compound; space group; system; functional; intraband plasma frequency [eV]; measured
rhombohedral Au4Sn5; R3m, rhombohedral; -; r2SCAN+rVV10, from the optical spectrum; 6.77; -
Mg7Pt2C; I4/mmm; -; r2SCAN, from the optical spectrum; 5.62; -
tetragonal AgBr4Cs2; I4/mmm, tetragonal; -; r2SCAN+rVV10, from the optical spectrum; 1.63; -
tetragonal CuNaTe2; P4/nmm, tetragonal; -; r2SCAN+rVV10, from the optical spectrum; 5.35; -
trigonal PtTe2; P-3m1, trigonal; -; r2SCAN, from the optical spectrum; 4.30; plasma energy = 3.43 eV (in the basal plane, 10 K, Drude-Lorentz fit to infrared conductivity)
hexagonal CuSr; P63/mmc, hexagonal; -; r2SCAN, from the optical spectrum; 3.92; -
Sr2CuZnSi2; P-6m2; wavelength: 633, thickness: 10; r2SCAN, from the optical spectrum; 3.61; -
monoclinic Al11Ta2W2; C2/m, monoclinic; wavelength: 633, thickness: 10; r2SCAN, from the optical spectrum; 1.72; -
tetragonal BiISr; P4/nmm, tetragonal; -; r2SCAN+rVV10, from the optical spectrum; 5.06; -
cubic Sb2Sn3Te3; Pm-3m, cubic; -; r2SCAN, from the optical spectrum; 4.22; -
tetragonal I2Sr7Tl6; I4/mmm, tetragonal; wavelength: 633, thickness: 10; r2SCAN+rVV10, from the optical spectrum; 4.16; -
Zr6RuTe2; P-62m; -; r2SCAN+rVV10, from the optical spectrum; 3.55; -
rhombohedral PtTe; R-3m, rhombohedral; -; r2SCAN+rVV10, from the optical spectrum; 6.24; -
hexagonal CaCuSi; P-6m2, hexagonal; -; r2SCAN, from the optical spectrum; 5.33; -
tetragonal HfTa8; I4/mmm, tetragonal; -; r2SCAN, from the optical spectrum; 6.25; -
tetragonal Na3RhSi; P4/mmm, tetragonal; -; r2SCAN, from the optical spectrum; 2.98; -